Relaxed structures from a DFT study of Er on As's site in As2Se3 (P21/c)

They can include metastable forms and reference structures, such as a clean host or a free molecule. Learned potentials proposed many of the starting structures, and made any amorphous part.

A periodic cell (As47ErSe72, charge +2), relaxed in r2SCAN+rVV10:
120
Lattice="0.1042 9.9959 12.0943 -0.1042 9.9959 -12.0943 -12.9675 9.9959 -0.0064" pbc="T T T"
Se -2.454 12.019 -10.668
Se -6.461 15.902 -10.26
As -11.369 18.044 -9.299
As -3.892 13.009 -8.963
Se -4.473 10.859 -8.002
Se -0.104 10.883 -8.032
Se -12.77 17.015 -7.557
Se -8.472 17 -7.523
Se -2.346 13.759 -7.258
Se -6.505 13.779 -7.181
As -1.639 11.687 -6.318
As -5.906 11.66 -6.237
As -10.384 21.784 -6.196
As -2.652 8.128 -6.055
As -11.427 18.285 -5.97
As -7.058 18.224 -5.935
Se -2.072 6.144 -4.869
Se -2.015 16.107 -4.859
Se -6.45 16.181 -4.854
Se -10.867 16.276 -4.842
Se -0.381 12.677 -4.587
Se -8.858 13.018 -4.589
Se -8.984 22.972 -4.556
Se -4.424 12.822 -4.53
Se -4.228 9.108 -4.369
Se -4.224 19.033 -4.199
Se -8.586 19.112 -4.24
Se -12.983 19.145 -4.134
Er -2.265 11.061 -3.342
As -4.797 7.004 -3.191
As -0.555 6.994 -3.185
As -4.854 16.938 -3.201
As -9.206 17.027 -3.216
As -0.459 16.959 -3.211
As -6.05 11.924 -2.87
As -10.274 12.008 -2.87
As -10.317 21.984 -2.786
As -5.993 21.985 -2.84
Se -2.252 4.109 -1.876
Se -10.855 14.124 -1.879
Se -6.498 14.061 -1.878
Se -10.834 24.145 -1.823
Se -2.031 13.547 -1.702
Se -6.227 7.982 -1.488
Se -2 8.113 -1.528
Se -1.912 17.94 -1.508
Se -6.248 17.952 -1.479
Se -10.559 18.075 -1.485
Se -0.064 1.23 -1.205
Se -4.442 11.038 -1.225
Se -8.679 11.211 -1.21
Se -4.416 21.197 -1.187
Se -8.711 21.227 -1.149
Se -0.607 11.784 -1.03
As -3.759 3.258 -0.153
As -12.401 13.286 -0.177
As -8.058 13.261 -0.141
As -8.039 23.283 -0.11
As -3.846 13.087 -0.039
As -4.825 6.771 0.143
As -0.521 6.914 0.1
As -4.856 16.71 0.108
As -9.193 16.804 0.102
As -0.495 16.756 0.084
As -12.139 23.507 0.088
As -9.116 26.785 0.096
Se -4.185 18.761 1.135
Se -12.896 18.975 1.132
Se -12.831 28.805 1.133
Se -8.492 8.832 1.18
Se -4.221 8.819 1.225
Se -8.484 18.825 1.17
Se -10.984 12.07 1.412
Se -6.7 12.024 1.489
Se -10.893 22.024 1.503
Se -6.656 22.019 1.474
Se -2.495 11.984 1.597
Se -1.979 5.982 1.81
Se -6.375 15.877 1.832
Se -1.99 15.866 1.796
Se -10.79 16.017 1.776
Se -10.625 25.913 1.828
As -6.937 17.997 2.833
As -2.597 17.982 2.775
As -11.298 18.14 2.797
As -6.942 8.016 2.857
As -2.625 8.05 2.88
As -12.399 13.051 3.146
As -8.132 13.051 3.217
As -12.379 23.003 3.237
As -7.998 23.046 3.236
As -3.898 13.038 3.307
Se -8.72 10.93 4.206
Se -0.006 10.891 4.213
Se -8.622 20.926 4.212
Se -4.449 10.903 4.263
Se -3.989 16.932 4.506
Se -12.662 17.073 4.522
Se -3.994 6.957 4.577
Se -8.371 17.006 4.552
Se -10.845 13.844 4.821
Se -6.589 13.812 4.919
Se -2.202 13.783 4.869
Se -10.825 23.812 4.889
As -1.548 11.737 5.919
As -10.148 21.76 5.927
As -5.951 11.753 5.979
As -6.974 18.246 6.125
As -2.596 8.16 6.196
As -11.266 18.27 6.151
Se -10.614 16.205 7.189
Se -6.226 16.228 7.205
Se -4.494 12.98 7.52
Se -0.146 12.971 7.501
Se -12.787 19.087 7.878
Se -8.447 19.101 7.862
As -9.043 16.985 8.86
As -1.557 11.982 9.232
Se -6.451 14.118 10.24
Se -10.421 18.009 10.599

A periodic cell (As47ErSe72, charge +1, atomic moments summing to 0.7 μB), relaxed in r2SCAN+rVV10:
120
Lattice="0.1042 9.9959 12.0943 -0.1042 9.9959 -12.0943 -12.9675 9.9959 -0.0064" pbc="T T T"
Se -2.478 11.995 -10.661
Se -6.481 15.897 -10.241
As -11.406 18.026 -9.274
As -3.9 12.998 -8.95
Se -4.499 10.862 -7.978
Se -0.122 10.869 -8.015
Se -12.806 17 -7.532
Se -8.497 16.986 -7.509
Se -2.34 13.747 -7.259
Se -6.54 13.778 -7.195
As -1.638 11.685 -6.281
As -5.929 11.679 -6.213
As -10.37 21.759 -6.195
As -2.657 8.159 -6.012
As -7.083 18.209 -5.915
As -11.451 18.27 -5.945
Se -2.108 6.149 -4.85
Se -2.109 16.091 -4.834
Se -10.87 16.244 -4.839
Se -6.473 16.161 -4.838
Se -0.357 12.721 -4.591
Se -8.872 12.994 -4.582
Se -4.447 12.863 -4.526
Se -8.984 22.94 -4.55
Se -4.193 9.145 -4.303
Se -4.259 19.038 -4.178
Se -8.6 19.087 -4.21
Se -12.973 19.111 -4.117
As -4.796 7.035 -3.159
As -0.57 6.967 -3.163
Er -2.22 11.211 -3.204
As -4.884 16.936 -3.181
As -0.538 16.904 -3.179
As -9.229 16.993 -3.2
As -10.278 11.979 -2.865
As -6.034 11.951 -2.855
As -10.357 21.919 -2.813
As -6.015 21.968 -2.847
Se -2.271 4.085 -1.861
Se -10.878 14.09 -1.871
Se -6.547 14.071 -1.854
Se -2.143 13.732 -1.832
Se -10.972 24.032 -1.833
Se -6.247 7.992 -1.46
Se -1.998 8.043 -1.48
Se -1.948 17.924 -1.469
Se -10.587 18.026 -1.461
Se -6.279 17.953 -1.458
Se -0.084 1.192 -1.201
Se -4.429 11.102 -1.199
Se -8.691 11.185 -1.203
Se -8.745 21.181 -1.16
Se -4.436 21.176 -1.192
Se -0.384 11.261 -1.067
As -12.413 13.243 -0.167
As -3.786 3.234 -0.146
As -8.081 13.233 -0.123
As -3.731 13.192 -0.128
As -12.421 23.222 -0.06
As -8.106 23.242 -0.122
As -0.533 6.85 0.146
As -4.875 16.715 0.129
As -0.535 16.704 0.116
As -9.2 16.77 0.128
As -9.186 26.729 0.135
As -4.849 6.761 0.159
Se -12.875 28.769 1.145
Se -8.553 8.793 1.189
Se -4.234 8.81 1.235
Se -8.534 18.803 1.201
Se -4.222 18.773 1.161
Se -12.876 18.9 1.192
Se -10.997 12.015 1.416
Se -6.701 12.005 1.487
Se -2.4 12.008 1.534
Se -10.97 21.996 1.5
Se -6.694 22.005 1.468
Se -2.015 5.946 1.85
Se -10.761 15.942 1.817
Se -2.039 15.864 1.843
Se -6.384 15.879 1.859
Se -10.691 25.89 1.867
As -2.632 17.993 2.803
As -6.988 8.01 2.864
As -2.652 8.028 2.897
As -6.964 17.995 2.857
As -11.305 18.05 2.859
As -12.393 13.019 3.149
As -8.123 13.021 3.214
As -3.832 13.015 3.24
As -12.386 23.005 3.213
As -8.038 23.025 3.229
Se -8.71 10.9 4.203
Se -4.417 10.896 4.228
Se -0.031 10.9 4.217
Se -8.637 20.907 4.218
Se -4.043 6.962 4.592
Se -12.697 17.005 4.568
Se -8.368 16.988 4.59
Se -4.014 16.967 4.55
Se -10.822 13.813 4.809
Se -6.566 13.8 4.901
Se -2.219 13.782 4.877
Se -10.821 23.793 4.883
As -5.925 11.744 5.947
As -1.563 11.733 5.923
As -10.168 21.743 5.926
As -2.639 8.157 6.216
As -11.306 18.213 6.193
As -6.99 18.244 6.169
Se -10.647 16.148 7.224
Se -6.214 16.233 7.234
Se -4.503 12.971 7.526
Se -0.157 12.962 7.513
Se -12.828 19.029 7.913
Se -8.484 19.059 7.906
As -9.082 16.935 8.896
As -1.565 11.967 9.236
Se -6.5 14.089 10.242
Se -10.477 17.955 10.62

A periodic cell (As47ErSe72), relaxed in r2SCAN+rVV10:
120
Lattice="0.1042 9.9959 12.0943 -0.1042 9.9959 -12.0943 -12.9675 9.9959 -0.0064" pbc="T T T"
Se -2.515 12.049 -10.645
Se -6.402 15.918 -10.242
As -11.321 18.025 -9.276
As -3.94 13.04 -8.924
Se -4.534 10.9 -7.967
Se -0.145 10.889 -7.982
Se -12.736 17.017 -7.536
Se -8.403 17.021 -7.516
Se -6.63 13.795 -7.205
Se -2.362 13.774 -7.249
As -5.978 11.713 -6.208
As -1.653 11.726 -6.233
As -10.361 21.769 -6.186
As -2.572 8.24 -5.982
As -7.003 18.25 -5.917
As -11.369 18.275 -5.941
Se -2.048 6.196 -4.863
Se -10.736 16.228 -4.874
Se -6.35 16.2 -4.862
Se -2.056 16.168 -4.865
Se -4.519 12.934 -4.556
Se -0.365 12.856 -4.61
Se -8.931 12.996 -4.584
Se -8.986 22.966 -4.56
Se -4.081 9.221 -4.254
Se -8.523 19.094 -4.201
Se -4.184 19.101 -4.194
Se -12.865 19.1 -4.145
As -0.462 6.958 -3.187
As -4.701 7.095 -3.173
As -0.476 16.942 -3.197
As -9.128 16.979 -3.214
As -4.764 16.982 -3.201
Er -2.169 11.533 -2.994
As -10.328 11.989 -2.855
As -6.06 12 -2.852
As -10.415 21.942 -2.843
As -6.052 21.995 -2.848
Se -2.294 4.112 -1.86
Se -10.912 14.106 -1.869
Se -6.595 14.115 -1.852
Se -2.34 14.059 -1.864
Se -11.044 24.039 -1.86
Se -6.173 8.019 -1.463
Se -1.876 7.959 -1.456
Se -10.514 17.978 -1.466
Se -6.187 17.97 -1.47
Se -1.859 17.987 -1.476
Se -0.117 1.218 -1.182
Se -0.164 11.044 -1.195
Se -8.726 11.207 -1.2
Se -4.457 11.191 -1.181
Se -8.796 21.198 -1.187
Se -4.471 21.213 -1.184
As -12.592 23.103 -0.195
As -3.817 3.274 -0.142
As -12.427 13.265 -0.144
As -8.116 13.257 -0.122
As -3.757 13.305 -0.136
As -8.177 23.26 -0.145
As -4.782 6.764 0.141
As -9.109 16.744 0.126
As -4.777 16.747 0.121
As -0.475 16.718 0.102
As -9.123 26.728 0.127
As -0.444 6.766 0.164
Se -12.785 28.777 1.138
Se -8.485 8.798 1.173
Se -4.13 8.814 1.194
Se -12.749 18.816 1.197
Se -8.479 18.799 1.182
Se -4.137 18.81 1.16
Se -11.013 12.032 1.429
Se -6.733 12.024 1.481
Se -2.395 12.011 1.478
Se -11.049 22.048 1.463
Se -6.76 22.041 1.456
Se -10.617 15.884 1.846
Se -1.975 15.901 1.846
Se -1.964 5.923 1.871
Se -6.279 15.908 1.857
Se -10.632 25.889 1.852
As -6.901 8.038 2.845
As -6.884 18.027 2.834
As -2.539 18.04 2.804
As -2.551 8.042 2.864
As -11.216 17.991 2.872
As -12.415 13.029 3.177
As -8.121 13.045 3.215
As -3.813 13.015 3.194
As -12.449 23.022 3.184
As -8.135 23.028 3.218
Se -8.711 10.924 4.197
Se -4.417 10.906 4.199
Se -0.071 10.911 4.205
Se -8.705 20.904 4.207
Se -3.97 7.025 4.574
Se -12.636 16.984 4.586
Se -8.266 17.02 4.588
Se -3.935 17.054 4.567
Se -10.835 13.822 4.82
Se -6.54 13.82 4.884
Se -2.247 13.796 4.872
Se -10.875 23.798 4.868
As -1.588 11.745 5.919
As -5.917 11.76 5.929
As -10.23 21.748 5.919
As -2.57 8.24 6.186
As -11.236 18.218 6.176
As -6.909 18.299 6.165
Se -10.576 16.165 7.226
Se -6.128 16.289 7.228
Se -4.518 12.991 7.526
Se -0.19 12.978 7.52
Se -12.735 19.061 7.903
Se -8.423 19.086 7.899
As -8.997 16.952 8.881
As -1.601 11.984 9.251
Se -6.548 14.116 10.229
Se -10.405 17.954 10.608

A periodic cell (As23ErSe36, charge +2), relaxed in r2SCAN+rVV10 with forces of up to 0.14 eV/Å left:
60
Lattice="0 9.9959 0 0.1042 0 12.0943 12.9675 0 0.0064" pbc="T T T"
As 8.047 6.812 0.142
As 3.703 6.867 0.106
As 12.403 6.921 0.134
Se 8.702 8.828 1.236
Se 4.356 8.889 1.201
Se 12.933 8.917 1.283
Se 6.35 2.133 1.462
Se 2.158 1.853 1.61
Se 10.642 1.965 1.577
Se 6.496 5.947 1.821
Se 10.911 5.916 1.777
Se 2.11 5.993 1.755
As 1.616 8.087 2.844
As 10.284 7.99 2.854
As 5.911 8.051 2.851
As 0.575 2.944 3.152
As 9.173 3.009 3.239
As 5.045 3.153 3.276
Se 12.977 0.819 4.166
Se 8.569 0.863 4.187
Se 4.445 1.026 4.258
Se 8.913 6.885 4.556
Se 0.243 7.022 4.568
Se 4.52 7.013 4.578
Se 2.142 3.829 4.764
Se 10.779 3.72 4.913
Se 6.64 3.863 4.962
As 11.445 1.633 5.853
As 7.145 1.721 5.933
As 2.804 1.831 5.908
As 10.385 8.041 6.091
As 1.586 8.321 6.131
As 5.92 8.26 6.149
Se 2.155 6.306 7.244
Se 10.95 6.078 7.321
Se 6.633 6.269 7.286
Se 4.184 3.065 7.517
Se 12.78 2.589 7.554
Se 8.707 2.866 7.622
Se 8.809 9.116 7.734
Se 4.419 9.161 7.846
Se 13.013 9.121 8.003
Er 10.824 1.019 8.804
As 3.789 7.08 8.886
As 12.482 6.97 8.958
As 8.185 7.065 8.951
As 7.098 2.024 9.291
As 2.789 2.101 9.281
Se 2.156 4.332 10.028
Se 11.262 3.566 10.264
Se 6.685 4.183 10.254
Se 2.44 8.146 10.615
Se 6.764 8.073 10.636
Se 11.056 8.168 10.587
Se 8.754 1.171 10.908
Se 4.427 1.365 10.913
As 0.387 3.885 11.59
Se 0.782 1.558 11.902
As 9.542 3.214 12.015
As 5.097 3.406 11.963

A periodic cell (As23ErSe36, charge +2), relaxed in HSE06:
60
Lattice="0 9.9959 0 0.1042 0 12.0943 12.9675 0 0.0064" pbc="T T T"
As 0.826 3.573 0.029
As 3.778 6.854 0.119
As 12.449 6.956 0.09
As 8.099 6.755 0.165
Se 0.029 9.008 1.132
Se 8.722 8.789 1.224
Se 4.458 8.86 1.202
Se 6.293 2.079 1.526
Se 2.082 2.163 1.487
Se 10.493 2.027 1.586
Se 6.544 5.926 1.829
Se 11.006 6.011 1.778
Se 2.171 6.092 1.779
As 10.33 8.047 2.84
As 1.62 8.212 2.772
As 5.981 8.017 2.862
As 0.626 3.09 3.227
As 9.054 3.047 3.263
As 4.937 3.104 3.291
Se 0.066 0.923 4.075
Se 8.482 0.898 4.163
Se 4.314 0.998 4.258
Se 9.001 6.905 4.528
Se 0.289 7.136 4.511
Se 4.561 7.027 4.569
Se 10.705 3.708 4.88
Se 2.17 3.865 4.885
Se 6.498 3.785 5
As 11.424 1.629 5.751
As 7.073 1.664 5.936
As 2.739 1.808 5.932
As 10.426 8.038 6.103
As 5.969 8.216 6.148
As 1.622 8.329 6.148
Se 2.183 6.305 7.237
Se 11.03 6.055 7.261
Se 6.687 6.222 7.256
Se 12.67 2.556 7.513
Se 8.626 2.749 7.599
Se 4.151 2.965 7.561
Se 8.832 9.027 7.733
Se 4.481 9.089 7.844
Se 0.072 9.083 7.971
Er 10.79 0.97 8.803
As 12.531 6.941 8.917
As 3.834 7.023 8.861
As 8.236 6.976 8.927
As 7.043 1.9 9.265
As 2.822 2.014 9.331
Se 6.623 4.043 10.229
Se 2.314 4.166 10.271
Se 11.003 3.508 10.367
Se 11.07 8.063 10.535
Se 6.83 7.946 10.623
Se 2.529 8.074 10.601
Se 8.618 1.025 10.919
Se 4.417 1.254 10.964
Se 12.484 1.837 11.084
As 9.236 3.077 12.038
As 5.08 3.308 11.977

A periodic cell (As23ErSe36, charge +1, net moment 1 μB), relaxed in HSE06:
60
Lattice="0 9.9959 0 0.1042 0 12.0943 12.9675 0 0.0064" pbc="T T T"
As 12.415 6.886 0.147
As 3.724 6.814 0.158
As 8.072 6.783 0.179
Se 4.375 8.841 1.218
Se 8.702 8.819 1.233
Se 0.042 8.939 1.174
Se 2.054 2.131 1.457
Se 6.298 2.101 1.488
Se 10.605 2.069 1.51
Se 2.135 6.022 1.817
Se 6.52 5.955 1.847
Se 10.933 5.992 1.833
As 1.604 8.131 2.831
As 5.936 8.047 2.867
As 10.302 8.065 2.855
As 0.662 3.092 3.185
As 9.163 3.058 3.194
As 4.951 3.099 3.266
Se 0.082 0.94 4.067
Se 8.559 0.929 4.13
Se 4.366 0.988 4.242
Se 4.565 7.042 4.603
Se 8.953 6.984 4.567
Se 0.242 7.087 4.562
Se 2.221 3.857 4.848
Se 10.75 3.731 4.863
Se 6.532 3.813 4.949
As 11.473 1.66 5.76
As 7.14 1.713 5.898
As 2.771 1.804 5.899
As 10.399 8.107 6.14
As 1.58 8.293 6.185
As 5.95 8.251 6.187
Se 10.941 6.098 7.287
Se 2.179 6.269 7.261
Se 6.709 6.264 7.274
Se 12.751 2.621 7.483
Se 4.157 2.951 7.547
Se 8.642 2.832 7.579
Se 8.854 9.105 7.8
Se 4.436 9.072 7.884
Se 13.022 9.049 8.003
Er 10.863 1.147 8.897
As 3.807 6.991 8.895
As 12.472 6.914 8.953
As 8.241 7.037 8.958
As 2.798 1.961 9.285
As 7.079 1.957 9.251
Se 10.998 3.671 10.247
Se 2.192 4.068 10.242
Se 6.596 4.077 10.234
Se 2.477 8.025 10.629
Se 6.809 7.992 10.648
Se 11.068 8.035 10.6
Se 8.651 1.124 10.921
Se 4.417 1.247 10.926
Se 12.729 1.349 11.037
As 9.384 3.201 11.936
As 0.708 3.315 11.991
As 5.043 3.299 11.955

A periodic cell (As23ErSe36), relaxed in HSE06:
60
Lattice="0 9.9959 0 0.1042 0 12.0943 12.9675 0 0.0064" pbc="T T T"
As 3.729 6.76 0.184
As 8.088 6.79 0.182
As 12.393 6.789 0.18
Se 0.078 8.834 1.202
Se 4.349 8.81 1.22
Se 8.727 8.828 1.225
Se 1.98 2.119 1.426
Se 6.27 2.084 1.46
Se 10.622 2.065 1.456
Se 2.172 5.943 1.857
Se 6.545 5.975 1.864
Se 10.875 5.968 1.878
As 1.6 8.041 2.877
As 5.941 8.069 2.866
As 10.311 8.077 2.87
As 9.196 3.048 3.148
As 0.635 3.085 3.154
As 4.92 3.073 3.234
Se 8.576 0.942 4.132
Se 0.05 0.953 4.086
Se 4.364 0.971 4.237
Se 0.224 7.018 4.604
Se 4.605 7.057 4.623
Se 8.936 7.07 4.603
Se 2.233 3.836 4.804
Se 10.731 3.75 4.849
Se 6.514 3.83 4.893
As 11.477 1.704 5.801
As 2.77 1.802 5.891
As 7.144 1.758 5.885
As 1.577 8.232 6.213
As 10.41 8.187 6.169
As 5.96 8.282 6.221
Se 10.895 6.144 7.28
Se 2.212 6.204 7.272
Se 6.771 6.299 7.274
Se 12.787 2.756 7.45
Se 4.154 2.954 7.528
Se 8.598 2.92 7.557
Se 4.418 9.041 7.918
Se 8.921 9.184 7.867
Se 0.07 9.008 7.993
As 3.819 6.937 8.911
As 12.446 6.882 8.966
As 8.294 7.089 8.965
Er 10.988 1.431 9.09
As 2.759 1.942 9.244
As 7.082 2.006 9.243
Se 2.126 4.02 10.225
Se 10.858 3.98 10.207
Se 6.549 4.101 10.248
Se 2.471 7.948 10.646
Se 6.828 8.009 10.655
Se 11.09 7.986 10.652
Se 13.028 1.026 10.875
Se 4.385 1.218 10.887
Se 8.669 1.208 10.919
As 0.542 3.101 11.846
As 4.988 3.262 11.936
As 9.383 3.306 11.922

A periodic cell (As23ErSe36, charge -2), relaxed in HSE06:
60
Lattice="0 9.9959 0 0.1042 0 12.0943 12.9675 0 0.0064" pbc="T T T"
As 3.761 6.729 0.195
As 7.95 6.67 0.184
As 12.327 6.774 0.157
Se 8.615 8.743 1.187
Se 0.077 8.803 1.183
Se 4.345 8.765 1.27
Se 1.957 1.994 1.382
Se 6.374 2.014 1.447
Se 10.645 2.036 1.442
Se 2.179 5.9 1.85
Se 10.848 5.958 1.891
Se 6.446 5.852 1.982
As 10.216 8.073 2.847
As 1.597 7.996 2.859
As 5.91 7.977 2.934
As 0.694 3.022 3.124
As 9.219 3.065 3.117
As 5.043 2.999 3.229
Se 13.001 0.938 4.1
Se 8.71 0.961 4.187
Se 4.547 0.899 4.361
Se 0.239 6.987 4.601
Se 2.324 3.762 4.749
Se 4.553 7.059 4.71
Se 8.887 7.183 4.652
Se 6.61 3.826 4.845
Se 10.779 3.848 4.762
As 11.487 1.814 5.775
As 2.854 1.744 5.886
As 7.282 1.765 5.939
As 1.597 8.194 6.213
As 10.416 8.392 6.159
As 5.961 8.302 6.262
Se 10.821 6.258 7.236
Se 2.239 6.17 7.278
Se 12.843 2.856 7.393
Se 6.634 6.223 7.352
Se 4.161 2.955 7.54
Se 8.641 3.135 7.539
Se 9.073 9.553 7.705
Se 0.094 9.002 7.98
Se 4.407 9.034 7.953
Er 10.93 1.494 8.891
As 3.847 6.902 8.926
As 12.368 6.879 8.932
As 8.164 6.752 9.033
As 7.142 2.195 9.225
As 2.784 1.915 9.257
Se 2.116 3.975 10.247
Se 10.936 4.005 10.229
Se 6.611 4.244 10.335
Se 10.99 7.913 10.644
Se 6.734 7.838 10.675
Se 2.481 7.905 10.667
Se 12.948 0.976 10.791
Se 8.709 1.265 10.847
Se 4.429 1.18 10.863
As 0.494 3.014 11.818
As 9.439 3.324 11.915
As 5.056 3.195 11.982

A periodic cell (As23ErSe36, charge +2), relaxed in DD-RSH-CAM:
60
Lattice="0 9.9959 0 0.1042 0 12.0943 12.9675 0 0.0064" pbc="T T T"
As 0.831 3.577 0.03
As 3.778 6.857 0.119
As 12.451 6.957 0.091
As 8.099 6.757 0.165
Se 0.028 9.009 1.132
Se 8.721 8.789 1.226
Se 4.458 8.862 1.203
Se 6.292 2.078 1.526
Se 2.082 2.161 1.486
Se 10.491 2.027 1.585
Se 6.544 5.928 1.829
Se 11.007 6.012 1.779
Se 2.172 6.095 1.778
As 10.329 8.046 2.84
As 1.619 8.214 2.772
As 5.979 8.017 2.863
As 0.629 3.091 3.225
As 9.054 3.047 3.263
As 4.937 3.106 3.289
Se 0.064 0.926 4.074
Se 8.483 0.9 4.165
Se 4.313 1 4.257
Se 9.001 6.901 4.526
Se 0.291 7.134 4.511
Se 4.561 7.024 4.569
Se 10.706 3.711 4.878
Se 2.17 3.866 4.883
Se 6.497 3.785 4.997
As 11.43 1.637 5.754
As 7.071 1.665 5.935
As 2.737 1.81 5.931
As 10.424 8.031 6.104
As 5.969 8.211 6.149
As 1.625 8.325 6.148
Se 2.184 6.302 7.238
Se 11.03 6.05 7.262
Se 6.683 6.217 7.257
Se 12.68 2.563 7.511
Se 8.621 2.751 7.599
Se 4.149 2.966 7.559
Se 8.826 9.02 7.729
Se 4.482 9.086 7.843
Se 0.077 9.078 7.969
Er 10.79 0.963 8.803
As 12.533 6.937 8.916
As 3.833 7.022 8.863
As 8.232 6.972 8.927
As 7.039 1.903 9.266
As 2.824 2.014 9.33
Se 6.62 4.044 10.229
Se 2.318 4.167 10.271
Se 11.005 3.508 10.372
Se 11.073 8.059 10.534
Se 6.831 7.948 10.623
Se 2.53 8.077 10.601
Se 8.609 1.026 10.922
Se 4.417 1.254 10.963
Se 12.487 1.845 11.09
As 9.234 3.078 12.039
As 5.079 3.307 11.977

A periodic cell (As23ErSe36, charge +1, net moment 1 μB), relaxed in DD-RSH-CAM:
60
Lattice="0 9.9959 0 0.1042 0 12.0943 12.9675 0 0.0064" pbc="T T T"
As 12.417 6.888 0.148
As 3.724 6.816 0.157
As 8.072 6.785 0.18
Se 4.373 8.843 1.219
Se 8.7 8.819 1.234
Se 0.041 8.941 1.176
Se 2.055 2.13 1.458
Se 6.298 2.1 1.488
Se 10.603 2.07 1.508
Se 2.134 6.024 1.816
Se 6.52 5.957 1.847
Se 10.934 5.993 1.833
As 1.603 8.131 2.831
As 5.934 8.047 2.867
As 10.299 8.065 2.856
As 0.665 3.094 3.184
As 9.164 3.058 3.193
As 4.951 3.1 3.263
Se 0.082 0.943 4.066
Se 8.562 0.93 4.132
Se 4.365 0.992 4.242
Se 4.565 7.039 4.603
Se 8.954 6.98 4.566
Se 0.245 7.084 4.562
Se 2.223 3.858 4.847
Se 10.751 3.734 4.861
Se 6.532 3.814 4.946
As 11.479 1.668 5.763
As 7.139 1.714 5.896
As 2.77 1.806 5.9
As 10.397 8.1 6.141
As 5.95 8.247 6.187
As 1.582 8.289 6.185
Se 10.941 6.093 7.289
Se 2.181 6.266 7.263
Se 6.705 6.258 7.274
Se 12.758 2.63 7.482
Se 4.155 2.953 7.547
Se 8.637 2.834 7.579
Se 8.848 9.099 7.796
Se 4.436 9.07 7.883
Se 13.025 9.044 8.001
Er 10.862 1.138 8.896
As 3.807 6.991 8.897
As 12.472 6.91 8.953
As 8.236 7.033 8.957
As 2.799 1.961 9.284
As 7.075 1.96 9.252
Se 10.998 3.678 10.249
Se 2.193 4.068 10.24
Se 6.593 4.079 10.233
Se 2.478 8.027 10.629
Se 6.809 7.993 10.648
Se 11.069 8.034 10.599
Se 8.644 1.127 10.924
Se 4.417 1.247 10.925
Se 12.739 1.346 11.041
As 9.384 3.204 11.935
As 0.711 3.314 11.989
As 5.042 3.298 11.956

A periodic cell (As23ErSe36), relaxed in DD-RSH-CAM:
60
Lattice="0 9.9959 0 0.1042 0 12.0943 12.9675 0 0.0064" pbc="T T T"
As 3.729 6.763 0.185
As 8.086 6.792 0.183
As 12.395 6.792 0.182
Se 0.077 8.837 1.204
Se 4.348 8.812 1.222
Se 8.726 8.829 1.227
Se 1.981 2.117 1.427
Se 6.27 2.083 1.459
Se 10.62 2.065 1.455
Se 2.172 5.945 1.857
Se 6.544 5.977 1.864
Se 10.876 5.97 1.878
As 1.598 8.041 2.878
As 5.938 8.07 2.867
As 10.309 8.077 2.87
As 9.196 3.049 3.147
As 0.639 3.086 3.153
As 4.921 3.075 3.232
Se 8.578 0.944 4.134
Se 0.05 0.956 4.086
Se 4.364 0.974 4.236
Se 0.226 7.015 4.605
Se 4.605 7.054 4.624
Se 8.936 7.067 4.603
Se 2.235 3.838 4.803
Se 10.732 3.753 4.847
Se 6.514 3.83 4.891
As 11.483 1.712 5.802
As 2.77 1.804 5.891
As 7.143 1.76 5.884
As 1.579 8.229 6.213
As 10.408 8.182 6.17
As 5.96 8.278 6.222
Se 10.893 6.14 7.282
Se 2.212 6.201 7.274
Se 6.769 6.296 7.274
Se 12.793 2.765 7.448
Se 4.153 2.957 7.527
Se 8.594 2.922 7.558
Se 4.418 9.038 7.918
Se 8.917 9.18 7.864
Se 0.071 9.004 7.993
As 3.818 6.935 8.913
As 12.445 6.879 8.967
As 8.29 7.087 8.965
Er 10.984 1.413 9.081
As 2.76 1.941 9.243
As 7.079 2.008 9.243
Se 2.127 4.019 10.223
Se 10.862 3.978 10.211
Se 6.546 4.103 10.247
Se 2.473 7.95 10.647
Se 6.827 8.01 10.655
Se 11.091 7.986 10.651
Se 13.037 1.026 10.877
Se 4.386 1.218 10.887
Se 8.663 1.211 10.921
As 0.545 3.1 11.845
As 4.988 3.261 11.937
As 9.383 3.308 11.922

A periodic cell (As23ErSe36, charge -2), relaxed in DD-RSH-CAM:
60
Lattice="0 9.9959 0 0.1042 0 12.0943 12.9675 0 0.0064" pbc="T T T"
As 3.76 6.731 0.196
As 7.953 6.677 0.184
As 12.328 6.777 0.158
Se 8.616 8.748 1.189
Se 0.077 8.806 1.185
Se 4.342 8.767 1.271
Se 1.961 1.992 1.384
Se 6.371 2.014 1.448
Se 10.641 2.035 1.443
Se 2.179 5.903 1.851
Se 10.848 5.96 1.89
Se 6.446 5.855 1.978
As 10.215 8.073 2.847
As 1.595 7.997 2.86
As 5.907 7.978 2.935
As 0.7 3.022 3.123
As 9.218 3.066 3.117
As 5.042 3.004 3.228
Se 13 0.941 4.102
Se 8.713 0.962 4.192
Se 4.55 0.901 4.364
Se 0.24 6.984 4.602
Se 8.886 7.178 4.649
Se 2.328 3.762 4.749
Se 4.554 7.056 4.711
Se 6.611 3.829 4.84
Se 10.779 3.85 4.759
As 11.494 1.822 5.779
As 2.856 1.744 5.887
As 7.275 1.764 5.936
As 1.597 8.192 6.213
As 10.409 8.383 6.16
As 5.958 8.304 6.261
Se 10.821 6.251 7.237
Se 2.238 6.169 7.279
Se 6.637 6.226 7.35
Se 12.849 2.866 7.392
Se 4.162 2.958 7.54
Se 8.637 3.13 7.538
Se 9.053 9.534 7.702
Se 0.093 9 7.979
Se 4.407 9.03 7.953
Er 10.93 1.482 8.884
As 3.845 6.899 8.928
As 12.367 6.877 8.932
As 8.165 6.755 9.031
As 7.138 2.195 9.225
As 2.786 1.916 9.256
Se 2.119 3.975 10.246
Se 10.942 4.004 10.235
Se 6.608 4.243 10.334
Se 10.993 7.916 10.643
Se 6.739 7.843 10.671
Se 2.482 7.906 10.667
Se 12.957 0.977 10.793
Se 8.706 1.265 10.847
Se 4.429 1.179 10.862
As 0.499 3.014 11.818
As 9.439 3.323 11.915
As 5.055 3.193 11.983
